According to DFT (r2SCAN), Zn₁₅Pt₂Y₂ [R3̄m] has an occupation n_4d per Y atom of 2.8, a normalized first moment of the occupied Y 4d projected density of states about E_F of -2.26 eV, an occupation n_5d per Pt atom of 9.3, a normalized first moment of the occupied Pt 5d projected density of states about E_F of -3.33 eV, an occupation n_3d per Zn atom of 10 and a normalized first moment of the occupied Zn 3d projected density of states about E_F of -7.70 eV.

At the DFT (r2SCAN) level, Ga₂Zn₄Hf₃ [C2/m] shows a Hf 5d PDOS at E_F (states/eV/Hf atom) of 0.76, a Zn 3d PDOS at E_F (states/eV/Zn atom) of 0.016, a Ga 4s PDOS at E_F (states/eV/Ga atom) of 0.007 and a Ga 4p PDOS at E_F (states/eV/Ga atom) of 0.13.

According to DFT (r2SCAN), ZnS [P3m1] has an electron effective mass of 0.22 mₑ. Experiment gives ZnS (F-43m) an electron mass of 0.2 m_e (infrared cyclotron resonance in pulsed fields).

At the r2SCAN+U level, VInF₆ [Fm3̄m] shows a site-projected magnetic moment of V of 1.55 μ_B.